At the r2SCAN level, tetragonal Sn2La4Ca2CN (#139) shows an atomic volume of 27 Å³/atom.
At the EAM (force field) level, L10 AuCu (P4/mmm) (+1% uniaxial strain along [100]) shows an atomic volume of 14 Å³/atom. In the lab, unstrained AuCu (P4/mmm) shows a volume of 14.39 Å³/atom (diffraction).
At the PET-OMat-S (machine-learned potential) level, monoclinic lithium hydroselenide (#9) (uniaxial strain ε = +1.6% along [001]) shows an atomic volume of 19 Å³/atom.
According to r2SCAN, monoclinic SnIrTe4 (#12) (uniaxial strain ε = +4.5% along [001]) has an atomic volume of 29 Å³/atom.
At the PBEsol level, YNbGa (P4/nmm) shows an atomic volume of 21 Å³/atom.
According to r2SCAN, rhombohedral In3B2P2Sb3 (#160) has an atomic volume of 25 Å³/atom.
At the PET-MAD-S 1.6 (machine-learned potential) level, 21R-carborundum shows an atomic volume of 10 Å³/atom. When SiC (P3m1) is measured, the volume is 10.34 Å³/atom (diffraction).
At the SCAN level, Al2PSb (P3m1) (at 2 GPa) shows an atomic volume of 24 Å³/atom.
According to PET-OMat-S (machine-learned potential), trigonal AlB2P3 (#156) (uniaxial strain ε = -1.5% along [0001]) has an atomic volume of 14 Å³/atom.
At the r2SCAN level, face-centered cubic platinum shows an atomic volume of 15 Å³/atom. In experiments on it, the volume is 15.08 Å³/atom (diffraction).
According to PBEsol, Zr3Sb2O3 (Cmcm) has an atomic volume of 20 Å³/atom.
At the PBEsol level, rhombohedral ordered Sn0.4Ge0.2Si0.4 (#166) (under biaxial strain of -1.6% in the (0001) plane) shows an atomic volume of 25 Å³/atom.
At the PBEsol+D3(BJ) level, rhombohedral AlCdSbSe (#160) (under biaxial strain of -2% in the (0001) plane) shows an atomic volume of 27 Å³/atom.
At the r2SCAN level, monoclinic Pt3NiLa4Si4 (#5) (under 0.5 GPa pressure) shows an atomic volume of 22 Å³/atom.
At the r2SCAN level, cubic RuMoW2 (#225) shows an atomic volume of 15 Å³/atom.
At the HSE06 level, trigonal HfNaKF6 (#149) shows an atomic volume of 18 Å³/atom.
According to r2SCAN, cubic AlNiCuMg (#216) has an atomic volume of 13 Å³/atom.
At the OFR2 level, tetragonal AlSc3 (#139) shows an atomic volume of 21 Å³/atom.
According to HSE06, monoclinic PtSn2HfS8 (#12) (under biaxial strain of +3% in the (100) plane) has an atomic volume of 24 Å³/atom.
At the rigid-ion Morse (force field) level, ilmenite-type zinc tin trioxide (under biaxial strain of +1.5% in the (0001) plane) shows an atomic volume of 11 Å³/atom.
At the LDA level, rhombohedral AgCaSeCl (#166) shows an atomic volume of 23 Å³/atom.
At the HSE06 level, orthorhombic Sn2CdO5 (#63) shows an atomic volume of 14 Å³/atom.
At the r2SCAN level, orthorhombic ordered W0.5Mo0.5Ge0.5Si1.5 (#38) shows an atomic volume of 14 Å³/atom.
At the PBEsol+D3 level, orthorhombic ZnAu2SiS4 (#31) shows an atomic volume of 20 Å³/atom.